With r²SCAN, we obtain for the (221) surface of Heusler Rh2CuSn (space group Fm-3m) a surface energy σ of 1.93 J m⁻². Calculations on Nb3Se2 (space group I4/mmm) (scheme: MBD-FI, parts: layers) with HSE06+TS (on r2SCAN+D4's structures) yield an exfoliation energy per unit area (HSE06+TS-vdW) of 67.5 meV/Å². Calculations on Cd4Te3O11(TeO3) (space group P-1) with HSE06 yield an atomic volume of 13.6 Å3/atom. In the lab, it shows a volume of 13.46 Å³/atom (diffraction). Calculations on Ca2Mg(BO3)2 (space group C2/m) with a hybrid's calculation of manganese's light (HSE06 ΔSCF on r2SCAN+U's structure, scaled to measurement) yield an emission energy E_em of Mn²⁺ of 1.812 eV. With r²SCAN, we obtain for Ba3O(011) (space group Cmme) a surface energy σ of 0.25 J m⁻². With r2SCAN+rVV10, we obtain for YBi2O4I (space group P4/mmm) an atomic volume of 18.2 Å3/atom. Experimentally, it has a volume of 18.14 Å³/atom (diffraction). With r2SCAN+rVV10, we obtain for Th2Al (space group I4/mcm) a formation energy from the elements of -0.24 eV/atom. With r2SCAN+U, we obtain for CeNi(BO3)2 (space group R-3) a degree of elongation of the equilibrium particle shape of 1, a flatness of the Wulff construction of 1.36, a Wulff area ratio A_{hkl}/A_total for the dominant form of 75 %, a mean specific surface energy of the Wulff polyhedron of 0.86 J m⁻² and a formation energy of a 5-nanometer particle of -2.617 eV/atom. Calculations on lithium nickel borate (space group C2/c) with r2SCAN+U yield an atomic volume of 9.3 Å3/atom. With r²SCAN, we obtain for LiSi3P3 (space group Pmc21) an ionisation energy of a hydrogen-like donor of 52.2 meV, an effective donor Bohr radius a_D of 9.4 angstrom and a static dielectric constant for point-charge screening of 13.7. With r2SCAN+rVV10, we obtain for In2BiSb (space group I-42d) a degree of elongation of the equilibrium particle shape of 1.01, a flatness of the Wulff construction of 1, a mean specific surface energy of the Wulff polyhedron of 0.50 J m⁻², a formation energy of a 5-nanometer particle of 0.026 eV/atom, a degree of sphericity of the equilibrium crystal habit of 0.94 and an area fraction of {001} facets in the Wulff shape of 1.3 %. Calculations on Nb5Ga4 (space group P63/mcm) with r²SCAN yield a magnetization M of 0.00 μB per atom. Calculations on the (101) surface of Ho2Ge2O7 (space group P41212) with r²SCAN yield a surface energy σ of 1.39 J m⁻². With r²SCAN, we obtain for CsNbN2 (space group Fd-3m) a density ρ of 4.79 g/cc, an energy relative to competing phases of 9 meV per atom and an E_coh of 5.17 eV/atom. With r²SCAN, we obtain for Y2Ta3Ge4 (space group Pnma) a formation energy from the elements of -0.71 eV/atom. Calculations on Al7BN8 (space group Cm) with r²SCAN yield a Wulff area ratio A_{hkl}/A_total for the dominant form of 28 %.